Computed values

| Compound | Space group | Case | Theory | Remark | Result | measured |
|---|---|---|---|---|---|---|
| HfMoN$_2$ | P-6m2 | (0001)-plane biaxial strain: -1% | PBE | - | density of states N(E) averaged over approximately E$_F$ ± 0.2 eV 0.617 states/eV per atom; E$_{strain}$ 3.366 meV atom⁻¹; mean in-plane stress (negative in compression) -4.901 GPa | - |
| cubic NbO$_3$Sr | - | - | r²SCAN+rVV10 | - | computed energy gap 0.00 eV | - |
| TaGe2 | I4/mmm | +3% uniaxial strain along [100] | rev-vdW-DF2 | without LO-TO splitting | top zone-centre optical mode 217 1/cm | - |
| orthorhombic B$_3$Ni$_4$ | - | (010)-plane biaxial strain: +1.6% | PBEsol | - | longest B–neighbour distance in the first coordination sphere 2.442 angstrom; strain perpendicular to the (010) plane -1.834 % | - |
| β-Ga2O3 | C2/m | - | MACE-MPA-0 (machine-learned potential) | - | average volume per atom 10.9 Å³/atom | volume = 10.44 Å³/atom (273 K, diffraction) |
| GeO$_6$Si$_2$ | C2 | - | PBE | - | a 8.802 angstrom; unit-cell edge length b 4.999 angstrom; cell length c 5.586 angstrom; density ρ 3.037 g cm⁻³; mean nearest-neighbour distance 1.656 angstrom; cell angle beta (conventional cell) 90.66 deg | - |
| Al$_9$Co$_3$Y$_2$ | Cmcm | - | PBE | - | average volume per atom 15.8 Å³/atom | volume = 15.83 Å³/atom (diffraction) |
| NbO$_6$Sr$_2$Ti | P4/mmm | (001)-plane biaxial strain: -3% | PBE | - | a 3.887 angstrom; cell length c 8.157 angstrom; density ρ 5.551 g cm⁻³; mean nearest-neighbour distance 2.117 angstrom; minimum first-shell coordination distance d$_{min}$ of Nb 1.943 angstrom; longest Nb–neighbour distance in the first coordination sphere 2.046 angstrom | - |